Computed values

formula & space group & case & theory & calculated energy gap [eV] & experimental value \\
\hline
monoclinic NbTe$_2$(010) & C2/m & thickness t = 5.4 Å & DFT (PBE) & 0.00 & bulk NbTe2 (C2/m): band gap = 0 eV (a metal, no gap) \\
AgCo(11-20) & R-3m & thickness t = 5.3 Å & DFT (PBEsol) & 0.00 & - \\
ordered Hf$_{0.5}$Zr$_{0.5}$(11-20) & P-6m2 & thickness t = 4.8 Å & DFT (PBE) & 0.00 & - \\
WSi$_2$ & - & film with its surfaces parallel to the (001) planes, thickness ≈ 12 Å & DFT (PBEsol) & 0.00 & - \\
CuLi$_2$Ge & F-43m & - & WC & 0.00 & - \\
SnNbS$_2$Se$_2$ & Cm & atomically thin sheet, 2 layers thick & r2SCAN+rVV10 & 0.00 & - \\
ordered Mg$_{0.75}$Zn$_{0.25}$O(110) & P4/mmm & thickness t = 8.5 Å & HSEsol & 4.03 & - \\
Janus SnSSe & P3m1 & atomically thin sheet, 1-layer-thick film & HSE06@PBE & 1.61 & SnSSe (alloy, P-3m1): band gap = 1.59 eV (nanostructure, diffuse reflectance) \\
orthorhombic ZnSiN2 & Pna21 & (100) surface, 10.5 Å film & AM05 & 2.16 & - \\
Sn$_3$ZrSe$_8$ & P-3m1 & - & PBE+D3(BJ) & 0.00 & - \\
T′-La2CuO4 & I4/mmm & (100) surface, 5.9 Å film & r2SCAN meta-GGA & 0.00 & - \\
β-TaNO(001) & P2$_1$/c & thickness t = 10.3 Å & DFT (PBE) & 1.85 & bulk TaNO (P21/c): band gap = 2.4 eV (powder, metal-loaded photocatalyst) \\